With DFT (PBEsol), we obtain for PdAuZn [I4mm] (remark: without LO-TO splitting) a highest phonon wavenumber at q = 0 (without LO–TO splitting) of 203 1/cm.
Calculations on Li2MgZnSb2 [P-4m2] with BLYP yield a bulk modulus K of 36 GPa.
With SCAN+rVV10, we obtain for Mg3CdTeS3 [R3m] ([11-20] axis strained by +1%, remaining dimensions unchanged) a strain-induced change in total energy of 1.070 meV per atom and an axial stress under uniaxial loading (tensile positive) of 0.721 GPa.
With PET-MAD-S 1.6 (machine-learned potential), we obtain for RbKGaF5 [Pmmm] an E_form of -3.07 eV/atom.
Calculations on Sr2TaNbO7 [Cm] with MACE-MPA-0 (machine-learned potential) yield an aggregate shear-wave velocity V_S of 2.084 km/s and a Debye characteristic temperature from elastic data of 264.5 K.
With DFT-LDA, we obtain for CaZn2PBr3 [Pm] an E_form of -1.18 eV/atom.
With DFT (PBEsol), we obtain for La2NSeF [C2/m] a mean atomic volume of 21.4 Å³/atom.
Calculations on Bi2S2Te [C2/m] (+0.75% [100] uniaxial strain) with rev-vdW-DF2 (remark: without LO-TO splitting) yield a highest phonon wavenumber at q = 0 (without LO–TO splitting) of 231 1/cm.
Calculations on Mg2ZnN2 [I4/mmm] (+1% [100] uniaxial strain) with TM yield a strain-induced change in total energy of 0.810 meV per atom and an axial stress under uniaxial loading (tensile positive) of 2.319 GPa.
Calculations on Rb4Au4Se2TeS [Imm2] with DFT-LDA yield a mean atomic volume of 30.1 Å³/atom.
Calculations on Ta2NbN3 [Amm2] with DFT (r2SCAN) yield an a of 2.882 angstrom, a unit-cell parameter b of 2.942 angstrom, a cell parameter along the c axis of 15.29 angstrom, a volumetric mass density of 12.73 g cm⁻³, an avg. NN distance r_NN of 2.219 angstrom and an average distance d_avg from N to the 6 nearest atoms of 2.228 angstrom.
With DFT (PBEsol), we obtain for Rb2KTeH [P4/mmm] (+3% [100] uniaxial strain) a calculated bandgap energy of 2.30 eV.
With hybrid DFT (HSE06), we obtain for In2Ga4PBi5 [P3m1] a calculated bandgap energy of 0.22 eV.
Calculations on Ca5MgSSe5 [Cm] with DFT (r2SCAN) (remark: doubtful) yield an effective mass of electrons of 0.41 m0.
With DFT (r2SCAN), we obtain for FeCo4 [I4/m] a mean atomic volume of 11.0 Å³/atom.
Calculations on Hf2LiIn [P4/mmm] with hybrid DFT (HSE06) yield a mean atomic volume of 19.8 Å³/atom.
Calculations on YCoSi [P4/nmm] with DFT (r2SCAN) yield a total magnetic moment per atom of 0.08 μ_B/atom.
With SOGGA11, we obtain for monoclinic Ag2CO3 (pressure: 12 GPa) a mean atomic volume of 11.7 Å³/atom. In experiments on Ag2CO3 (P21/m) at ambient pressure, the volume is 12.57 Å³/atom (diffraction).
Calculations on TaTiW2 [Fm-3m] with DFT (r2SCAN) yield an E_form of 0.01 eV/atom.
Calculations on ZrSi2Ge [I4/mmm] with PET-OMAD-S (machine-learned potential) yield a mean atomic volume of 16.1 Å³/atom.
Calculations on Ti3NbV2Bi2 [I4mm] with hybrid DFT (HSE06) yield a calculated bandgap energy of 0.00 eV.
With PET-OMAD-S (machine-learned potential), we obtain for TiTaMoAl [F-43m] a VRH shear modulus G of 44.94 GPa, a Young's modulus E in the Hill approximation of 124.0 GPa, an elastic stiffness coefficient c11 of 197.8 GPa, an elastic stiffness coefficient c12 of 157.3 GPa, an elastic stiffness coefficient c44 of 75.98 GPa and a ν_H of 0.379.
With DFT (PBEsol), we obtain for Si3C2Ge [I-4m2] an electronic DOS in a window of about ±0.2 eV centered on the Fermi energy of 0.197 states/eV per atom, a Drude plasma energy ħω_p averaged over directions of 4.771 eV, a Drude ħω_p (ab-plane component) of 5.631 eV, a c-axis Drude plasma frequency of 2.207 eV, an orientationally averaged ρλ figure of merit of 18.03 10⁻¹⁶ Ω m² and a basal-plane resistivity scaling figure of merit (ρ_0λ) of 13.06 10⁻¹⁶ Ω m².
With DFT-LDA, we obtain for SrO2 [Cmcm] (remark: without LO-TO splitting) a highest phonon wavenumber at q = 0 (without LO–TO splitting) of 931 1/cm. In experiments on SrO2 (I4/mmm), the highest zone-centre phonon is 865 cm⁻¹ (powder, Raman).
Calculations on KTiO3 [C2/m] with MACE-MPA-0 (machine-learned potential) yield an E_form of -2.41 eV/atom.
With MS-B86bl, we obtain for Zr6Ni2ON [C2/m] an electronic DOS in a window of about ±0.4 eV centered on the Fermi energy of 0.615 states/eV per atom.
With DFT (r2SCAN), we obtain for AgTlI4 [I-4] (at 3 GPa) (remark: without LO-TO splitting) a highest phonon wavenumber at q = 0 (without LO–TO splitting) of 152 1/cm.
Calculations on Re2MoS4SeTe [Cm] with HSE06+D3(BJ) yield a hole conductivity effective mass (directional harmonic mean) of 0.922 m0.
With rev-vdW-DF2, we obtain for 2H-WS2 (+2% [1-100] uniaxial strain) a strain-induced change in total energy of 4.670 meV per atom and an axial stress under uniaxial loading (tensile positive) of 4.336 GPa.
With PBEsol+DMFT, we obtain for VSn2S2Se4 [P3m1] a maximum dynamically screened moment of a d shell in the paramagnetic state of 1.389 Bohr magnetons, a largest instantaneous d-electron local moment of 2.113 Bohr magnetons and a mass enhancement factor of 2.317.
With MACE-MPA-0 (machine-learned potential), we obtain for SrInAgSe3 [Cmcm] an E_form of -0.85 eV/atom.
Calculations on Co2RhNi3Sc6 [Immm] with HSEsol yield an electronic DOS in a window of about ±0.4 eV centered on the Fermi energy of 0.495 states/eV per atom.